DFT results

| compound | symmetry | case | theory | remark | result | experimental value |
|---|---|---|---|---|---|---|
| ordered Ge0.5Si0.5O2 | #65 | - | TPSS | - | compression modulus 265 GPa | - |
| ordered In0.5Ga1.5O3 | #8 | - | vdW-DF-C09 | doubtful | orientationally averaged effective hole mass (harmonic average) 0.599 mₑ | - |
| GeSc2Te4 | - | free-standing 2D crystal | PBEsol | without LO-TO splitting | highest phonon wavenumber at q = 0 (without LO–TO splitting) 247 cm⁻¹ | - |
| rubidium copper telluride RbCu4Te3 | #123 | ε_biax = +4.5% in the (001) plane | PET-MAD-S 1.6 (machine-learned potential) | - | volume per atom 24.5 Å³ per atom | - |
| lead tin arsenide PbSnAs2 | #160 | - | LDA | without LO-TO splitting | highest phonon wavenumber at q = 0 (without LO–TO splitting) 253 cm⁻¹ | - |
| LuNbO4 | P-4m2 | - | PBE | - | volume per atom 11.5 Å³ per atom | - |
| copper manganese oxide CuMnO2 | #2 | external pressure of 1.5 GPa | r2SCAN | - | conduction-band effective mass 1.00 mₑ | - |
| iron platinum | #166 | - | LDA | - | net magnetic moment μ 1.52 μB per atom | FePt (P4/mmm): saturation moment per atom 1.7 μB (magnetization) |
| TeSe3 | P4/mmm | +0.8% uniaxial strain along [001] | PBEsol | - | lowest optical phonon frequency at Γ (imaginary shown as negative) 58.69 cm⁻¹ | - |
| cadmium tin oxide CdSnO2 | #99 | - | rev-vdW-DF2 | - | volume per atom 17.4 Å³ per atom | - |
| yttrium scandium gallium nitride YScGaN3 | #156 | - | LDA | - | theoretical direct gap Eg,dir 1.755 eV | - |
| Fe5Co6Pt2Ni | P4mm | - | EAM (force field) | - | volume per atom 11.5 Å³ per atom | - |